crystal & space group & system & experiment & method & remark & result \\
\hline
WTaCN & Pmm2, #25 & point defect Se$_{\mathrm{C}}$, 1-in-8 replacement & - & GGA-PBEsol & - & ΔE$_{sub}$ 3.67 eV \\
Sc$_{5}$YN$_{6}$ & P$\bar{3}$m1, #164 & point defect Ti$_{\mathrm{Sc}}$ (site 3 of 3), 1-in-15 replacement & - & GGA-PBEsol & - & density of states within about 0.4 eV of the Fermi energy 0.073 states/eV per atom \\
Si$_{2}$CGe & Pmn2$_{1}$, #31 & - & - & PET-OMat-S (machine-learned potential) & - & average volume per atom 15.1 Å³/atom \\
GdB$_{12}$ & Fm$\bar{3}$m, #225 & - & - & GGA-PBEsol & - & net spin moment 0.53 Bohr magnetons per atom \\
Sc$_{2}$Y$_{2}$Si$_{3}$ & P$\bar{6}$m2, #187 & (11$\bar{2}$0) face, thickness t = 4.7 Å & - & GGA-PBEsol & - & IP 3.50 eV \\
TiZrSi$_{2}$ & Pmn2$_{1}$, #31 & (100) face, thickness t = 3.7 Å & - & GGA-PBEsol & - & work function 4.09 eV \\
Sc$_{6}$YN$_{7}$ & C2/m, #12 & - & - & PET-MAD-S 1.6 (machine-learned potential) & - & B$_{0}$ 185 GPa \\
TiHfO$_{4}$ & Pmma, #51 & (100) face, thickness t = 5.8 Å & - & MACE-MPA-0 (machine-learned potential) & - & E$_{surf}$ 0.73 J m-2 \\
In$_{2}$SeS & Pmn2$_{1}$, #31 & (100) face, thickness t = 4.1 Å & - & GGA-PBE & - & IP 5.60 eV \\
SrLaI4 & - & (001) film, about 9 Å thick, with Se for the outermost I & - & revPBE+D3(BJ) & - & work function 3.37 eV \\
Al$_{5}$Ga & C2/m, #12 & (100) face, thickness t = 18.1 Å & - & r²SCAN & doubtful: it includes the strain energy of another functional's geometry & E$_{surf}$ 1.07 J m-2 \\
Al$_{9}$AuCoCa & P$\bar{6}$m2, #187 & point defect Si$_{\mathrm{Al}}$ (10-fold site), 1-in-18 replacement & - & PET-MAD-S 1.6 (machine-learned potential) & - & ΔE$_{sub}$ 0.63 eV \\
β-ZrNCl & - & - & a = 3.605, c = 27.672 Å (single crystal, single-crystal X-ray diffraction) & PBE+D3(BJ) & - & length of lattice vector a 3.602 Å; cell parameter along the c axis 27.53 Å \\
FeCrCoO$_{4}$ & Imma, #74 & - & - & GGA-PBE & not the ground state & crystal density 5.437 g/cc; mean NN distance 1.956 Å; length of lattice vector a 5.734 Å; b 5.912 Å; cell parameter along the c axis 8.317 Å; mean Fe–neighbor distance (6 nearest neighbors) 1.961 Å \\
Pb3S2Se & P-3m1 & (11-20) surface, 6.3 Å film & - & BLYP & - & work function 3.97 eV \\
La2MnFeSi2 & P-4m2 & - & - & GGA-PBEsol & - & density of states within about 0.4 eV of the Fermi energy 0.971 states/eV per atom; electron spin polarization in an energy window around E$_{F}$ -39.78 %; largest local magnetic moment (spin contribution) 1.603 μ_B; mixing energy relative to LaFeSi and LaMnSi in the P4/nmm structure 12.71 meV/atom \\